According to GGA-PBE, ScInGa₂O₆ (space group #146) has a conduction-band effective mass of 0.29 m_0.

According to Stillinger-Weber (force field), Cd₅HgS₃Te₃ (space group #156) (-1% biaxial strain in the (11-20) plane) has an energy relative to the unstrained structure of 1.721 meV atom⁻¹ and a mean in-plane normal stress in the tension-positive convention of -0.939 GPa.

At the PET-OMat-S (machine-learned potential) level, Pd3Ag3Sn2 (space group Pmm2) shows an atomic volume of 18 Å3/atom.

At the rev-vdW-DF2 level, PbSnO₃ (space group #99) shows an atomic volume of 14 Å3/atom. Measurements on PbSnO3 (Fd-3m) find a volume of 15.39 Å³/atom (diffraction).